Computed values

Q: What does PBE give for IrNiGeSi (No. 6) (-1.5% (001) biaxial strain)?
A: The volume is 14.1 Å^3/atom.

Task: estimate the PBE result for PbZrO3 (Amm2).
Answer: volume 15.0 Å^3/atom
Experiment gives it a volume of 14.36 Å³/atom (diffraction).

Task: estimate the MACE-MPA-0 (machine-learned potential) result for Ge2Bi2Te5 (Cm).
Answer: volume 33.7 Å^3/atom

Q: What does PBE give for GaAl2Sb3 (P3m1)?
A: The volume is 30.2 Å^3/atom.